Simulation summary

[PBEsol+DMFT] tetragonal TiTa2Ge2 (space group P4/mbm): largest lasting magnetic moment of any d shell in the paramagnetic regime = 0.089 Bohr magnetons, maximum equal-time d-shell moment = 1.601 Bohr magnetons, mass enhancement factor = 1.082
[r2SCAN+SOC] orthorhombic RbAu2PSe4 (space group I222), +2.25% biaxial strain in (001), no Poisson relaxation: orientationally averaged effective hole mass (harmonic average) = 0.904 m0, strain energy per atom = 4.798 meV per atom, direction-averaged in-plane stress σip (positive for tension) = 1.093 GPa
[PET-OMat-S (machine-learned potential)] Rb2GeClBr5 (space group I4mm) (remark: without LO-TO splitting): highest Γ-point phonon frequency = 263 cm-1
[DFT (LDA)] tetragonal CoIr2Zn (space group P4mm) (remark: doubtful): G_VRH = 135.1 GPa, E_VRH = 347.3 GPa, single-crystal elastic constant C11 = 527.6 GPa, single-crystal elastic constant C12 = 121.8 GPa, single-crystal elastic constant C13 = 215.5 GPa, single-crystal elastic constant C33 = 307.9 GPa
[PET-OMat-S (machine-learned potential)] tetragonal CdSc2Zr (space group P4/mmm), biaxially strained by +0.75% in the (001) plane: atomic volume = 23.1 Å^3/atom
[DFT (r2SCAN)] CsHgBr3 (space group Pm-3m): atomic volume = 35.3 Å^3/atom [experiment: volume = 38.42 Å³/atom (diffraction)]
[N12] C9H4Cl3IO (space group P-1): calculated band gap = 3.46 eV
[DFT (PBEsol)] trigonal CoIr2In3 (space group P-3m1): G_VRH = 29.79 GPa, E_VRH = 84.62 GPa, single-crystal elastic constant C11 = 266.0 GPa, single-crystal elastic constant C12 = 146.4 GPa, single-crystal elastic constant C13 = 117.5 GPa, single-crystal elastic constant C33 = 301.5 GPa
[DFT (PBEsol)] Co4CP (space group Fddd): atomic volume = 9.9 Å^3/atom
[LAK] orthorhombic MgTiCdGa (space group Pmmm), biaxially strained by -1.5% in the (010) plane: reflectance at 589 nm = 47.76 %, optical constant n at 589 nm = 3.295, imaginary part of the refractive index at 589 nm = 2.604, optical constant n at 193 nm = 0.825, imaginary part of the refractive index at 193 nm = 2.634
[DFT (r2SCAN)] Ta3Al4 (space group Immm): N(E) within ~0.2 eV of EF = 0.468 states/eV per atom
[hybrid DFT (HSE06)] ilmenite zinc tin trioxide, -2% [0001] uniaxial strain: conduction-band effective mass = 0.24 m0
[DFT (PBEsol)] orthorhombic CoPd5 (space group Cmmm), at p = 2.5 GPa: N(E) within ~0.2 eV of EF = 1.404 states/eV per atom, spin polarisation near the Fermi level = -53.03 %, largest on-site spin moment = 2.096 Bohr magnetons
[DFT (r2SCAN)] La2FeScSe6 (space group Fm-3m), at 3 GPa: magnetic moment = 0.10 μB per atom
[HSE06+D3] CTe2 (space group P42/mnm): atomic volume = 40.9 Å^3/atom
[EAM (force field)] Ni2Co3Pd2 (space group C2/m): atomic volume = 12.3 Å^3/atom